Simulation summary

crystal  symmetry  system  functional  result  experimental value
NaCoAlH5  P4/nmm  -  HSE06 hybrid DFT  calculated band gap 0.90 eV  -
Cs2CuCl4 (cesium copper chloride)  Pnma, #62  -  r2SCAN+rVV10  energy of formation -1.72 eV per atom  -
Tl2HgSnTe4 (thallium mercury tin telluride)  I-42m, #121  -  r2SCAN meta-GGA  volume 33.9 Å³ per atom  volume 31.54 Å³/atom (175 K, diffraction)
Pt2GeSiTe2  Cm, #8  -  r2SCAN+rVV10  volume 20.9 Å³ per atom  -
CrSO4  C2/c  -  r2SCAN+U  volume 12.5 Å³ per atom  -
Ca2Mg15Al2 intermetallic  R-3m, #166  -  r2SCAN meta-GGA  net moment 0.00 μB per atom  -
ZnAsO2Br  P1, #1  -  HSE06+D3  net moment 0.00 μB per atom  -
Ni2MnAl  Fm-3m  -  r2SCAN meta-GGA  net moment 1.00 μB per atom  -
ScZr6In  Pmmn  -  r2SCAN meta-GGA  net moment 0.00 μB per atom  -
Ba2BiAt  R-3m, #166  -  r2SCAN+rVV10  density 6.06 g/cm³; energy above competing phases -25 meV/atom  -
MoSeI  F-43m  -  r2SCAN meta-GGA  volume 24.9 Å³ per atom  -
CuFeS4 (copper iron sulfide)  P2_1/c, #14  -  r2SCAN meta-GGA  volume 14.6 Å³ per atom  -
WCl3 (tungsten chloride)  Pm-3m, #221  transition: Néel  r2SCAN+U+rVV10 fit to orders, Monte Carlo  Néel temperature by the fit to orders 499 K  -
CaBeF4 (calcium beryllium fluoride)  Cmcm, #63  -  DFT (PBE)  volume 12.5 Å³ per atom  -
ZrO2 (zirconium oxide)  I4_1/acd, #142  -  r2SCAN meta-GGA  volume 11.0 Å³ per atom  ZrO2 (P21/c): volume 11.73 Å³/atom (298 K, diffraction)
LuHfN2 (lutetium hafnium nitride)  R-3m, #166  -  r2SCAN meta-GGA  density 12.90 g/cm³; cohesive energy 7.09 eV/atom; states at Fermi level 0.208 per eV per atom  -